Computed values

DFT-LDA predicts that a neutral vacancy on the S sublattice (site 1 of 4) in MoNb₂S₈Ta in Pmm2, No. 25 (24-atom supercell, referenced to the pure elements) (remark: doubtful: it includes the strain energy of another functional's geometry) has an energy of formation of 3.69 eV. r²SCAN+rVV10 gives a neutral N vacancy (next to 3 Cr and 3 Ti) in Ti4CrCN4 in R-3m (40-atom cell) an electronic DOS in a window of about ±0.4 eV centered on the Fermi energy of 0.364 states/eV per atom, a spin polarization near EF of -11.39 %, a net magnetic moment of the simulation cell (spin only) of 7.181 μ_B and a highest spin moment of any atom of 2.339 μ_B. DFT (r2SCAN) predicts that ordered Zr₀.₅Ti₀.₅Fe in P4/mmm, No. 123 has an E_form of -0.07 eV/atom. BEEF-vdW gives B₄Fe in P6₃/mmc, No. 194 a net magnetic moment μ of 0.14 Bohr magnetons per atom. DFT (r2SCAN) predicts that ClIPSbSr₄ in P2/m, No. 10 has an average electron effective mass of 0.40 mₑ. SOGGA gives the (110) surface of Co2Pt2Cu in Imm2 (8.5 Å film) an E_vac − EF of 5.25 eV. hybrid DFT (HSE06) predicts that an Ir-on-Cr substitution in C15 Cr₂Nb (substituted fraction x = 1/16) (remark: doubtful: it includes the strain energy of another functional's geometry) has a substitution energy E_sub of -1.93 eV. PET-OMat-S (machine-learned potential) predicts that In₂S₄Zn in P-42m, No. 111 has a volume per atom of 24.8 Å³/atom. As measured, In2S4Zn (R3m) has a volume of 22.90 Å³/atom (diffraction).